Simulation summary

Formula  Space group  Case  Functional  Remark  Volume per atom [Å³ per atom]  lab value
ordered Si₀.₅Sn₀.₅  Fmmm  +0.8% biaxial strain in the (010) plane  GFN1-xTB (tight binding)  doubtful: it relaxed to a cell whose proportions differ from the given one's by over 8%  28.0  -
Ta₅Rh  P4/mmm  +2% biaxial strain in the (001) plane  r²SCAN+SOC  -  17.5  -
HfZn₃  P4/mmm  -  HSEsol+SOC  -  15.8  -
Sn₃Se₄Te₂  P3m1  at 2 GPa  rVV10  doubtful: it relaxed to a cell whose proportions differ from the given one's by over 8%  27.2  -
HgZn₂SeTe₂  Imm2  -  HSE  -  29.0  -
zircon-type scandium vanadate  I4₁/amd  -  SCAN+rVV10  -  11.7  volume 11.79 Å³/atom (296 K, diffraction)
AlB2-type hafnium diboride  -  +0.75% biaxial strain in the (10-10) plane  r²SCAN+D3(BJ)+SOC  -  9.9  unstrained HfB2 (P6/mmm): volume 9.90 Å³/atom (diffraction)
Pb3ZnSTeSe2  Amm2  -  r²SCAN+rVV10+SOC  -  28.6  -
ordered Ge₀.₄Si₀.₆  P6₃/mmc  -  PET-OMat-S (machine-learned potential)  -  19.0  -
Cu₄Zr₂Se₃S₃  Cm  -  WC  -  19.4  -
W₂SO₅  P4mm  -  HSE  -  19.2  -
InGaTe₃  Cmc2₁  +4.5% uniaxial strain along [100]  r²SCAN+rVV10  -  32.5  -
NaC₂S₂  C2/m  -  GGA-PBEsol  -  19.9  -
Pb₂TaO₄  I4/mmm  at 2 GPa  r²SCAN  -  15.0  -
ruthenium monoboride  Immm  -  GGA-PBEsol  -  10.1  -
kesterite Cu2ZnSnSe4  I-4  +2% biaxial strain in the (001) plane  PET-MAD-S 1.6 (machine-learned potential)  -  23.5  unstrained Cu2ZnSnSe4 (I-42m): volume 22.93 Å³/atom (diffraction)